{"compound": "Na2HCl", "space_group": "C2/m", "system": "Se substituting for Cl, under +0.5% of biaxial strain in the (10-10) plane ({211} on the underlying cubic axes), 1 in 9", "method": "PBE", "substitution energy [eV]": 3.32}
{"compound": "wurtzite indium nitride", "system": "neutral In self-interstitial, 36-atom cell, In-rich", "method": "PBEsol", "defect formation energy [eV]": 5.38}
{"compound": "InGaAsSb", "space_group": "R3m", "system": "(11-20) surface, 8.6 Å film", "method": "PBE", "theoretical smallest direct gap [eV]": 0.894}
{"compound": "PbZnTe2", "space_group": "P63mc", "method": "LDA", "energy of formation [eV/atom]": -0.17}
{"compound": "Cs5Sr2Sb3", "space_group": "I4/mmm", "system": "(100) surface, 11.7 Å film", "method": "AM05", "surface energy [J/m2]": 0.29}
{"compound": "Ga4B2P5Sb", "space_group": "P3m1", "system": "neutral Ga vacancy (site 1 of 4), 36-atom cell, from the pure elements", "method": "r2SCAN+D3(BJ)-ATM", "defect formation energy [eV]": 2.60}
{"compound": "Bi₃SbSeTe₅(0 1 0)", "space_group": "Cm, #8", "system": "8.6 Å film", "method": "optB88-vdW", "remark": "doubtful: it includes the strain energy of another functional's geometry", "surface energy [J/m2]": 0.51}
{"compound": "MgGeO3", "space_group": "C2/m", "method": "WC", "remark": "doubtful: it includes the strain energy of another functional's geometry", "energy of formation [eV/atom]": -2.18, "measured": "MgGeO3 (phase not stated): formation enthalpy = -1208.3 kJ/mol (298 K)"}
{"compound": "TaNO", "space_group": "C2/m", "method": "PBEsol", "theoretical smallest direct gap [eV]": 2.405, "measured": "smallest direct gap = 2.59 eV (powder, optical)"}
{"compound": "Mg₄GeSiO₈", "space_group": "P3m1, #156", "system": "Sb dopant on a Mg site (site 2 of 2), 1 in 8", "method": "WC", "remark": "doubtful: it includes the strain energy of another functional's geometry", "substitution energy [eV]": 5.69}
{"compound": "rutile-type calcium bromide", "system": "neutral Ca-site vacancy, 24-atom cell, Br-rich", "method": "MACE-MPA-0 (machine-learned potential)", "defect formation energy [eV]": 1.00}
{"compound": "C", "space_group": "Fd-3m", "system": "(110) surface, 7.5 Å film, hydrogen-capped", "method": "PBE+D3(BJ)", "electron affinity [eV]": 1.05}
{"compound": "Ru5Ir", "space_group": "P-6m2", "system": "Ag substituting for Ru (site 2 of 3), 20% Ag", "method": "PBE", "remark": "doubtful: the average over energy may be far from the value at the Fermi level itself, and can even change the other way", "density of states within about 0.4 eV of the Fermi level [states/eV per atom]": 0.960}
{"compound": "Si₂CGe", "space_group": "R3m, #160", "system": "neutral Ge-site vacancy, 28-atom cell", "method": "LDA", "density of states within about 0.4 eV of the Fermi level [states/eV per atom]": 0.156}
{"compound": "Zr₃Cl₂F₄", "system": "2D form", "method": "PET-MAD-S 1.6+D3(BJ) (machine-learned potential)", "highest zone-centre vibration of the computed cell [cm⁻¹]": 478.3}
{"compound": "zirconium titanate(1 0 0)", "space_group": "Pmn2₁, #31", "system": "3.9 Å film", "method": "PBEsol", "ionization energy [eV]": 7.61}